Q: What does revTPSS give for cubic zirconium oxide?
A: The formation energy is -3.43 eV/atom.
Experiment gives ZrO2 (phase not stated) a formation enthalpy of -1080 kJ/mol (298 K).

Q: What does optB88-vdW give for smithsonite (zinc carbonate) [R-3c, #167]?
A: The lattice constant a is 4.694 Å and the lattice constant c is 15.017 Å.
Measurements on it find a = 4.653, c = 15.026 Å (smithsonite).

Q: What does r2SCAN+D3 give for cesium bismuth bromide perovskite?
A: The lattice constant a is 7.939 Å and the lattice constant c is 9.844 Å.
As measured, Cs3Bi2Br9 (P-3m1) has a = 7.967, c = 9.842 Å (layered vacancy-ordered perovskite, 300 K, powder XRD).

Q: What does HSEsol give for rock-salt SmS [Fm-3m] (4f electrons in the valence)?
A: The calculated band gap is 0.00 eV.
Experiment gives it a band gap of 0.2 eV (semiconducting, 4f-5d separation).

Q: What does r2SCAN0 give for KEuPSe4 [P2_1/m, #11]?
A: The lattice constant a is 6.927 Å, the lattice constant b is 7.045 Å, the lattice constant c is 9.034 Å and the cell angle β is 107.19 degrees.
Experiment gives KEuPSe4 (P21/m) a = 6.847, b = 6.952, c = 9.044 Å (crystal structure refinement, on the paper's own axes).

Task: estimate the HSEsol result for Ba3Cr2O8 (barium chromate(V)) [R-3m, #166].
Answer: lattice constant a 5.680 Å and lattice constant c 21.100 Å
Measurements on it find a = 5.745, c = 21.388 Å (296 K, diffraction).

Task: estimate the DD-RSH-CAM with spin-orbit coupling result for cadmium germanium phosphide chalcopyrite (at the r2SCAN geometry).
Answer: calculated least direct gap 1.70 eV
As measured, it has a band gap of 1.72 eV (chalcopyrite, 298 K, direct).

Q: What does revTPSS give for Tl2TeBr6 [P4/mnc, #128]?
A: The lattice constant a is 7.410 Å and the lattice constant c is 11.112 Å.
Experimentally, Tl2TeBr6 (P4/mnc) has a = 7.468 Å (X-ray powder diffraction).

Q: What does r2SCAN0 give for C15 LaPt2 [Fd-3m, #227]?
A: The volume is 19.7 Å³/atom.
In the lab, it shows a volume of 19.63 Å³/atom (diffraction).

Q: What does BEEF-vdW give for Cs (cesium) [Im-3m, #229]?
A: The volume is 122.7 Å³/atom.
Measurements on it find a volume of 111.66 Å³/atom (78 K, diffraction).

Q: What does HSEsol give for magnesite (magnesium carbonate) (remark: of the electrons alone, at long wavelengths)?
A: The refractive index is 1.63 and the birefringence is 0.171.
Measurements on MgCO3 (R-3c) find a refractive index of 1.65 (magnesite, at 589 nm, mean of the principal indices) and a size of the birefringence of 0.202 (magnesite, single crystal, at 589 nm).

Task: estimate the AM05 result for spinel cadmium chromium selenide.
Answer: formation energy -0.47 eV/atom

Task: estimate the vdW-DF2 result for cubic BaF2 [Fm-3m].
Answer: bulk modulus 54 GPa
As measured, it has a bulk modulus of 56.4 GPa (single crystal, 298 K, from single-crystal elastic constants).

Task: estimate the r2SCAN+rVV10 result for β-thorium disilicide.
Answer: lattice constant a 4.103 Å and lattice constant c 4.170 Å
When it is measured, a = 4.136, c = 4.126 Å (hexagonal).

Q: What does r2SCAN+D4 give for half-Heusler ZrCoSb?
A: The lattice constant a is 6.051 Å.
In the lab, ZrCoSb (F-43m) shows a = 6.068 Å (MgAgAs type (half-Heusler)).

Q: What does PBE0 give for NaCrSi2O6 [C2/c, #15]?
A: The calculated band gap is 5.62 eV.